## YZrInGa (space group P4mm), on the lattice of ScZrInGa
TPSS results
calculated E_gap: 0.0 eV

## HfPtPdCu (space group I-4m2), +2.4% biaxial strain in the (001) plane
AM05 results
atomic volume: 15 Å^3/atom

## GeSi10C (space group P3m1)
DFT-LDA results
atomic volume: 18 Å^3/atom

## Hf1 Pd1 Ti1 Zr1 (space group P4mm, no. 99)
SOGGA11 results
mean density of states in a window of roughly ±0.2 eV centred on EF: 1.005 states/eV per atom
Fermi-surface average of vF: 2.836 10⁵ m/s

## manganese monogermanide (space group P2_13, no. 198)
HSE06 hybrid DFT results
remark: doubtful
atomic volume: 17 Å^3/atom

## Heusler TiCo2Al
r2SCAN meta-GGA results
mean density of states in a window of roughly ±0.2 eV centred on EF: 0.294 states/eV per atom
Fermi-surface average of vF: 4.328 10⁵ m/s
DOS spin polarization near EF: 98.97 %
largest local magnetic moment (spin contribution): 0.818 μB
expt.: ordered moment 0.35 μB (for Co)

## Cu1 Pt1 (space group P4/mmm, no. 123), at the lattice parameters of PtPd
OFR2 results
calculated E_gap: 0.0 eV

## Ta6GaSb (space group Pm-3)
DFT (PBEsol) results
calculated E_gap: 0.0 eV

## L10 NbIr, +0.8% biaxial strain parallel to (110)
DFT (PBEsol) results
lowest zone-center optical phonon frequency (negative if imaginary): 146.3 cm⁻¹

## C4 Si1 Ta2 V1 (space group P3m1, no. 156), at the lattice parameters of Ta2NbSiC4
SCAN results
mean density of states in a window of roughly ±0.2 eV centred on EF: 0.537 states/eV per atom

## SnGe5C2 (space group R3m), +1.5% biaxial strain in the (0001) plane
DFT (PBEsol) results
lowest zone-center optical phonon frequency (negative if imaginary): 48.04 cm⁻¹

## barium peroxide (space group Immm, no. 71)
optB88-vdW results
lowest zone-center optical phonon frequency (negative if imaginary): 139.2 cm⁻¹

## In4 O8 Si1 (space group C2/m, no. 12)
DFT (PBEsol) results
formation energy per atom: -1.7 eV atom⁻¹

## ZrV2Mo3 (space group Cmmm), on the lattice of TiV2Mo3
DFT (PBEsol) results
resistivity ρ at 300 K: 10 μΩ-cm

## Mo1 S2 Te2 Zr1 (space group P-6m2, no. 187)
DFT-LDA results
mean density of states in a window of roughly ±0.2 eV centred on EF: 0.617 states/eV per atom
largest local magnetic moment (spin contribution): 0.000 μB

## C2 Hf3 N2 V1 (space group P4mm, no. 99)
DFT (PBEsol) results
bulk modulus B: 257 GPa

## HgRh2O4 (space group Fd-3m)
DD-RSH-CAM results
calculated E_gap: 2.3 eV

## Mg2 Pb1 Pt1 Sr1 (space group I4mm, no. 107)
HSE06 hybrid DFT results
atomic volume: 25 Å^3/atom

## LiBSe2 (space group I-42d), at 4.5 GPa
BLYP results
calculated smallest valence-to-conduction band gap at the same k-point: 2.224 eV

## V2InC (space group P63/mmc)
DFT-LDA results
atomic volume: 13 Å^3/atom

## Bi1 Ga1 Te2 (space group R-3m, no. 166)
MS2 results
atomic volume: 29 Å^3/atom

## Al1 Ga1 La1 (space group P-6m2, no. 187)
HSE06 hybrid DFT results
lowest zone-center optical phonon frequency (negative if imaginary): 84.80 cm⁻¹

## B1 Cu6 Mg2 (space group Fm-3m, no. 225)
r2SCAN meta-GGA results
formation energy per atom: 0.0 eV atom⁻¹

## F2 I1 K1 (space group P6_3/mmc, no. 194), +3% biaxial strain parallel to (10-10)
DFT (PBEsol) results
atomic volume: 26 Å^3/atom